Calculated properties

Compound  Space group  System  Theory  Remark  Result  measured
SbInF₆  #148  -  DFT (PBEsol)  doubtful: it relaxed to a cell whose proportions differ from the given one's by over 8%  Debye temperature from elastic constants 221.2 K  -
Al₅Ga₃N₇Sb  #156  -  PET-OMat-S (machine-learned potential)  without LO-TO splitting  highest Γ-point phonon frequency 784 1/cm  -
C₆H₉BF₃NO  #14  -  SevenNet-l3i5+D3(BJ) (machine-learned potential)  -  atomic volume 9 Å3/atom  volume 9.22 Å³/atom (98 K, diffraction)
Pb₄MgS₃Se₂  #160  -  DFT-LDA  doubtful: it includes the strain energy of another functional's geometry  ΔEf -0.5 eV atom⁻¹  -
Ga₃Np  #123  +2.25% uniaxial strain along [110], other dimensions held  HSEsol  not the ground state  near-Fermi-level density of states (DOS, window half-width ≈ 0.4 eV) 0.349 states/eV per atom; largest single-site spin moment (m_max) 3.524 μB  unstrained Ga3Np (Pm-3m): ordered moment 1.56 μB (polycrystal, for Np, 237Np Mössbauer hyperfine field)
MoZrTi₂Se₈  #10  -  r2SCAN+rVV10  doubtful  compression modulus 36 GPa  -
dichromium triselenide (Cr₂Se₃)  #163  +3% biaxial strain in the (0001) plane, other dimensions held  DFT (PBEsol)  -  near-Fermi-level density of states (DOS, window half-width ≈ 0.4 eV) 0.331 states/eV per atom; spin polarisation near the Fermi level 89.39 %; largest single-site spin moment (m_max) 3.029 μB; strain energy 15.74 meV/atom; avg. in-plane stress (+ = tension) 4.229 GPa  unstrained Cr2Se3 (R-3): ordered moment 2.6 μB (for Cr, 6.5 K, quoted from the magnetic structure study of Adachi et al.)
MoHfSe₃Te  #156  -  r2SCAN+rVV10  -  compression modulus 37 GPa  -
IrTa₄  #87  -  HSE06 hybrid DFT  without LO-TO splitting  highest Γ-point phonon frequency 205 1/cm  -
Cu₁₁Co  #12  -  r2SCAN meta-GGA  -  lattice constant a 8.396 Å; b lattice parameter 7.615 Å; c 4.377 Å; calculated density 9.143 g/cm³; average nearest-neighbor distance 2.526 Å; β angle of the conventional unit cell 100.3 degrees  -
HgZnCd₄Se₅Te  #8  -3% uniaxial strain along [001]  HSE06 hybrid DFT  -  calculated electronic band gap 1.1 eV  -
Zn3InFeO6  R3m  -  EV93  -  total magnetic moment per atom 0.3 μ_B/atom  -
MnRh₂Se₆  #12  -  DFT (PBEsol)  -  mean Mn-site bond distance (CN = 6) 2.406 Å  -
Cs₃TeO₄F  #140  -  SevenNet-0 (machine-learned potential)  -  compression modulus 18 GPa  -
AgCaSb  #187  -  r2SCAN meta-GGA  -  calculated density 5.730 g/cm³; average nearest-neighbor distance 2.922 Å; lattice constant a 4.687 Å; c 12.32 Å; mean Ca-site bond distance (CN = 12) 3.398 Å  -
SrBa₂I₆  #189  -  PET-OMat-S (machine-learned potential)  -  atomic volume 42 Å3/atom  -
CaTiH4  R-3m  -  DFT (PBEsol)  -  minimum optical phonon frequency ω_min at the Γ point (imaginary modes negative) 167.0 1/cm  -
TiMoN2  P4/mmm  -  DFT (PBEsol)  -  atomic volume 10 Å3/atom  -
Ca3CoO  Pm-3m  spins parallel  r2SCAN meta-GGA  -  largest single-site spin moment (m_max) 1.825 μB  -
lead monoxide (PbO)  #62  -  r2SCAN+rVV10  -  calculated electronic band gap 2.0 eV  PbO (P4/nmm): band gap 1.94 eV (300 K, optical absorption)
Mn₃Na₂Cl₈  #166  spins up-up-down  optPBE-vdW  -  largest single-site spin moment (m_max) 4.445 μB; relative total energy (ferromagnetic start = 0) -10.67 meV per Mn atom  -
C15 Pt₂Pu  -  -  v2-sregTM  -  near-Fermi-level density of states (DOS, window half-width ≈ 0.2 eV) 1.649 states/eV per atom; spin polarisation near the Fermi level 74.25 %; largest single-site spin moment (m_max) 5.169 μB  -
tellurium (Te)  #76  -  PET-OMAD-S+D3(BJ) (machine-learned potential)  doubtful: it relaxed to a cell whose proportions differ from the given one's by over 8%  atomic volume 28 Å3/atom  Te (P3121): volume 33.99 Å³/atom (diffraction)
Li₆TiY₂  #191  -  MACE-MPA-0 (machine-learned potential)  -  compression modulus 30 GPa  -